First-principles data

When DyPdZn (No. 189) is calculated with DFT (r2SCAN), the volume is 19 Å³/atom.
We ran DFT (r2SCAN) on Ba2AlSi (No. 38) and found that its volume is 35 Å³/atom.
When Sc2GeO5 (No. 15) is calculated with hybrid DFT (HSE06), the volume is 12 Å³/atom.
When CsYHgSe3 (No. 63) is calculated with HSE06+D3, the volume is 30 Å³/atom. In the lab, CsYHgSe3 (Cmcm) shows a volume of 30.65 Å³/atom (153 K, diffraction).
When La6Sn3O2 (No. 12) is calculated with DFT (r2SCAN), the volume is 33 Å³/atom.
When Ca7Ag16HgTe16 (No. 5) is calculated with DFT (PBEsol), the volume is 26 Å³/atom.
When Ca32Ti7MoN32 (No. 1) is calculated with DFT (PBEsol), the volume is 15 Å³/atom.
When CaMgSb (No. 129) is calculated with r²SCAN+rVV10, the volume is 27 Å³/atom.
When Pd3Se4 (No. 227) is calculated with DFT (r2SCAN), the volume is 21 Å³/atom.
We ran r²SCAN+rVV10 on TbBiSe3 (No. 62) and found that its volume is 26 Å³/atom.
When Pr2Ir3Al (No. 166) is calculated with DFT (r2SCAN), the volume is 19 Å³/atom.
When RhCu2 (No. 164) is calculated with vdW-DF-cx, the volume is 12 Å³/atom.